First-principles data

Formula; Symmetry; Case; Functional; Remark; Result; measured
MoPd2; I4/mmm; on the lattice of TaPd2; r2SCAN; -; "mean distance to the nearest neighbour 2.753 Å; mean distance from the Mo site to its 10 nearest neighbours 2.765 Å"; -
Nb-Au compound NbAu; Cmme, No. 67; -; r2SCAN; -; volume 17.6 Å³/atom; -
Rh-Sn compound Rh3Sn; Fmmm, No. 69; -; HSE06; -; volume 14.9 Å³/atom; -
CuNiO2 (copper nickel oxide); C2/m, No. 12; biaxially strained by +1% in the (001) plane; r²SCAN+rVV10; doubtful; theoretical band gap 0.35 eV; CuNiO2 (phase not stated): band gap 2.4 eV (sol-gel film on p-Si)
Cu-In compound CuIn2; P4/mmm, No. 123; -; r²SCAN+rVV10; -; "density of states within about 0.2 eV of the Fermi level 0.327 states/eV per atom; mean Fermi velocity 12.00 10⁵ m/s"; -
alpha-cristobalite GeO2; P41212, No. 92; biaxially strained by -1.5% in the (100) plane; PBEsol; -; "lowest optical phonon at the zone centre (negative if imaginary) 71.14 cm⁻¹; mean electronic relative permittivity 3.032; long-wavelength refractive index (mean over directions) 1.741"; "unstrained GeO2 (P42/mnm): electronic permittivity 4.1 (in the basal plane); unstrained GeO2 (amorphous): refractive index 1.62"
Ag-Au-Cu compound AgAu2Cu5; Cmmm, No. 65; -; PBEsol; -; bulk modulus 163 GPa; -
SnZrI4Cl2; P-1, No. 2; -; WC; -; theoretical band gap 1.00 eV; -
GaB3Sb2As2; Cm, No. 8; ε = +2% along [010], all other strain components zero; r2SCAN; -; "energy relative to the unstrained cell 4.320 meV/atom; uniaxial stress, positive in tension 3.731 GPa"; -
1T-SnSSe; -; ε = +3% along [11-20], all other strain components zero; HSE06+D3(BJ); -; theoretical smallest direct gap 2.013 eV; -
BeCd4S2Te3; R3m, No. 160; -; r2SCAN; without LO-TO splitting; highest zone-center phonon frequency 578 cm-1; -
ZrCuSi2; P4/nmm; -; r2SCAN; -; formation energy -0.54 eV/atom; -
Ti-Pd-Pt compound Ti6PdPt; Pm-3, No. 200; -; PBEsol; -; density of states within about 0.2 eV of the Fermi level 1.271 states/eV per atom; -
ordered AlTe0.5Se0.5; C2, No. 5; -; HSE06; -; "density of states within about 0.4 eV of the Fermi level 0.343 states/eV per atom; energy of mixing from AlTe and AlSe in the Fm-3m structure 15.51 meV/atom"; -
Zn-Al compound Zn3Al; Cmmm, No. 65; -; PET-MAD-S 1.6 (machine-learned potential); -; volume 14.8 Å³/atom; -
GaAl2N3; Imm2; +1.5% uniaxial strain along [001], other dimensions held; HSE06; -; theoretical band gap 4.45 eV; GaAl2N3 (alloy, P63mc): band gap 4.87 eV (film, optical transmittance and reflectance)
Sr-Zn compound SrZn4; I4/mmm, No. 139; -; PBEsol; -; lowest optical phonon at the zone centre (negative if imaginary) 78.88 cm⁻¹; -
C5N4; R3c, No. 161; -; PBEsol+D3(BJ); without LO-TO splitting; highest zone-center phonon frequency 2293 cm-1; -
Al3P2As; Imm2, No. 44; pressurized to 3 GPa; PET-OMat-S (machine-learned potential); -; "mean lattice thermal conductivity at 300 K 43.34 W/(m K); mean lattice thermal conductivity at 300 K with a single isotope of each element 43.34 W/(m K)"; -
zinc-blende BP; F-43m; +2% uniaxial strain along [110]; r²SCAN+D3(BJ)-ATM; -; volume 11.7 Å³/atom; unstrained BP (F-43m): volume 11.77 Å³/atom (diffraction)
AlS (aluminum sulfide); P63/mmc, No. 194; pressurized to 1.5 GPa; optPBE-vdW; -; lowest optical phonon at the zone centre (negative if imaginary) 31.40 cm⁻¹; -
Sn3PbSSe2Te; Pmm2, No. 25; -; r2SCAN; -; "density 6.347 g/cm³; mean distance to the nearest neighbour 2.900 Å; lattice constant a 4.284 Å; lattice constant b 6.140 Å; lattice constant c 8.763 Å; mean distance from Pb to its 6 nearest neighbours 3.095 Å"; -
Ba3SrHf4O12 (barium strontium hafnium oxide); Amm2, No. 38; biaxially strained by +1.2% in the (001) plane; PBEsol; without LO-TO splitting; highest zone-center phonon frequency 797 cm-1; -
Ni2SiO4; Fd-3m, No. 227; biaxially strained by -1.5% in the (111) plane; HSE06; -; theoretical band gap 4.62 eV; -
Pd-In-Ag-Cu compound PdInAgCu; P4mm, No. 99; -; optB88-vdW; -; theoretical band gap 0.00 eV; -
Nb3CN2; Amm2; -; r2SCAN; -; density of states within about 0.4 eV of the Fermi level 0.261 states/eV per atom; -
CdS (cadmium sulfide); Pmmn, No. 59; -; r2SCAN; without LO-TO splitting; highest zone-center phonon frequency 331 cm-1; CdS (F-43m): highest zone-centre phonon 246 cm⁻¹ (film, 4.1 nm, 100 K, in situ resonant Raman)
Ti-Cu-Co-Al compound TiCuCoAl; F-43m, No. 216; -; WC; -; "density of states within about 0.2 eV of the Fermi level 0.884 states/eV per atom; mean Fermi velocity 2.487 10⁵ m/s"; -
ordered Mg0.25Zn0.75Te; P-4m2, No. 115; -; HSE06; -; theoretical band gap 2.40 eV; Mg0.25Zn0.75Te (alloy, F-43m): band gap 2.4 eV (UV-vis-NIR transmittance)
Ca6SnSe2S6; Fm-3m, No. 225; -; rev-vdW-DF2; -; "hole mass (harmonic mean over directions) 0.469 m_e; shear modulus (Hill average) 33.08 GPa; Young's modulus (Hill average) 81.02 GPa; elastic constant C11 107.7 GPa; elastic constant C12 19.72 GPa"; -
ThCr2Si2-type LaCo2Si2; I4/mmm, No. 139; -; HISS; -; density of states within about 0.2 eV of the Fermi level 0.238 states/eV per atom; -
Au2AgGa; I4/mmm; -; r2SCAN; -; lowest optical phonon at the zone centre (negative if imaginary) 52.27 cm⁻¹; -